{"formula": "AgBiO3", "sg": "C2/m", "xc": "PET-OMAD-S (machine-learned potential)", "volume [Å³ per atom]": 15.1, "lab value": "AgBiO3 (R-3): volume = 14.81 Å³/atom (diffraction)"}
{"formula": "BeZnSi₂Sb₂P₂", "sg": "No. 5", "xc": "HSE06 hybrid DFT", "volume [Å³ per atom]": 21.6}
{"formula": "Ge₃Te₄", "sg": "No. 166", "xc": "r²SCAN+rVV10", "volume [Å³ per atom]": 27.4}
{"formula": "LaBiO₂Te", "sg": "No. 107", "xc": "DFT-LDA", "volume [Å³ per atom]": 20.0}
{"formula": "AuAgIn₄", "sg": "No. 123", "xc": "DFT (PBEsol)", "volume [Å³ per atom]": 23.4}
{"formula": "Co₂Ni", "sg": "No. 164", "xc": "DFT (PBEsol)", "volume [Å³ per atom]": 10.4}
{"formula": "KAgH2F4", "sg": "I422", "xc": "r2SCAN meta-GGA", "volume [Å³ per atom]": 12.0}
{"formula": "BaSrScSbO₆", "sg": "No. 216", "xc": "MACE-MPA-0 (machine-learned potential)", "volume [Å³ per atom]": 13.9}